DFT results

* TiNi2Si2 (I4/mmm): MACE-MPA-0 (machine-learned potential) (remark: without LO-TO splitting) highest Γ-point phonon frequency 480 cm^-1
* CrB-type NbB (Cmcm), +1.6% biaxial strain in the (001) plane: DFT-r2SCAN (remark: without LO-TO splitting) highest Γ-point phonon frequency 631 cm^-1
* AlNi₄Ge₃ (Im3̄m): DFT-PBEsol (remark: without LO-TO splitting) highest Γ-point phonon frequency 290 cm^-1
* PdLaSi (P6̄m2): DFT-HSE06 (remark: without LO-TO splitting) highest Γ-point phonon frequency 299 cm^-1
* AlPdMo₃Ti₃ (R3): PET-MAD-S 1.6 (machine-learned potential) (remark: without LO-TO splitting) highest Γ-point phonon frequency 331 cm^-1
* Al4GaN5 (Immm), -1.2% biaxial strain in the (001) plane: r2SCAN+D4 (remark: without LO-TO splitting) highest Γ-point phonon frequency 819 cm^-1
* Mg₄TeSe₃ (Pm3̄m), (111) biaxial strain, ε = -1%: PBEsol+D3(BJ)-ATM (remark: without LO-TO splitting) highest Γ-point phonon frequency 303 cm^-1
* half-Heusler SnPtZr, uniaxial strain ε = -3% along [001]: DFT-r2SCAN (remark: without LO-TO splitting) highest Γ-point phonon frequency 210 cm^-1
* SnRhScMg (F4̄3m): HISS (remark: without LO-TO splitting) highest Γ-point phonon frequency 256 cm^-1
* Zn₅MgS₄Te₂ (Cm): PET-MAD-S 1.6 (machine-learned potential) (remark: without LO-TO splitting) highest Γ-point phonon frequency 348 cm^-1
* LuLaO₃ (P3m1), P = 6 GPa: DFT-PBEsol (remark: without LO-TO splitting) highest Γ-point phonon frequency 534 cm^-1
* SnCaAg₂Se₄ (I4̄2m): SevenNet-l3i5 (machine-learned potential) (remark: without LO-TO splitting) highest Γ-point phonon frequency 209 cm^-1
* Co4CuAgAl2 (Cmmm), +3% biaxial strain in the (001) plane: PET-OMat-S (machine-learned potential) (remark: without LO-TO splitting) highest Γ-point phonon frequency 339 cm^-1
* TeOBr₂ (Pca2₁): r2SCAN+D3(BJ) (remark: doubtful: it relaxed to a cell whose proportions differ from the given one's by over 8%; without LO-TO splitting) highest Γ-point phonon frequency 741 cm^-1
* tetradymite-type Bi₂Se₂Te, (0001) biaxial strain, ε = -0.75%: DFT (LDA) (remark: without LO-TO splitting) highest Γ-point phonon frequency 170 cm^-1; vs experiment: unstrained Bi2Se2Te (rhombohedral tetradymite-type, R-3m): highest zone-centre phonon = 159 cm⁻¹ (300 K, polarised micro-Raman)
* AlScZnSSe₃ (P1): SevenNet-l3i5 (machine-learned potential) (remark: without LO-TO splitting) highest Γ-point phonon frequency 399 cm^-1
* AlInSc₂N₄ (Pm): SevenNet-l3i5 (machine-learned potential) (remark: without LO-TO splitting) highest Γ-point phonon frequency 643 cm^-1
* NiSr₂P (Amm2): DFT-PBEsol (remark: without LO-TO splitting) highest Γ-point phonon frequency 332 cm^-1
* cubic ZrO₂ (Fm3̄m): DFT-r2SCAN (remark: without LO-TO splitting) highest Γ-point phonon frequency 574 cm^-1; vs experiment: ZrO2 (monoclinic, P21/c): highest zone-centre phonon = 757 cm⁻¹ (highest Raman-active mode, Raman spectroscopy)
* BaPdTe (F-43m), on the lattice of CaPdTe: PET-OMat-S (machine-learned potential) (remark: without LO-TO splitting) highest Γ-point phonon frequency 170 cm^-1
* Heusler YAu2In (Fm-3m): SevenNet-l3i5 (machine-learned potential) (remark: without LO-TO splitting) highest Γ-point phonon frequency 132 cm^-1
* TiTe2 (P63mc), +1.5% biaxial strain in the (0001) plane: HSE06+D3(BJ) (remark: without LO-TO splitting) highest Γ-point phonon frequency 308 cm^-1
* RbAsS2 (Cc), +1% biaxial strain in the (010) plane: DFT-r2SCAN (remark: without LO-TO splitting) highest Γ-point phonon frequency 437 cm^-1
* BaSrRhNiO6 (F-43m): DFT-HSE06 (remark: without LO-TO splitting) highest Γ-point phonon frequency 729 cm^-1
* V3N (P6322), on the lattice of W3N: DFT-PBEsol (remark: without LO-TO splitting) highest Γ-point phonon frequency 592 cm^-1
* La6As2SbBi3 (C2/m), at 6 GPa: DFT-r2SCAN (remark: without LO-TO splitting) highest Γ-point phonon frequency 167 cm^-1
* CaMgBa₂Se₄ (P2/m): r2SCAN+D3(BJ) (remark: without LO-TO splitting) highest Γ-point phonon frequency 225 cm^-1
* Al₄NP₂Bi (Pmm2), fixed Ga₄NP₂Bi cell: DFT-r2SCAN (remark: without LO-TO splitting) highest Γ-point phonon frequency 490 cm^-1
* NaBaAlH6 (F-43m): PET-OMAD-S+D3(BJ) (machine-learned potential) (remark: without LO-TO splitting) highest Γ-point phonon frequency 1462 cm^-1
* AlGa₂InP₄ (P4̄2m): MACE-MPA-0 (machine-learned potential) (remark: without LO-TO splitting) highest Γ-point phonon frequency 396 cm^-1
* Cd₂STe (P3m1): DFT-r2SCAN (remark: without LO-TO splitting) highest Γ-point phonon frequency 284 cm^-1
* Al₃NiCoIrZr₃ (P6̄): DFT-PBEsol (remark: without LO-TO splitting) highest Γ-point phonon frequency 340 cm^-1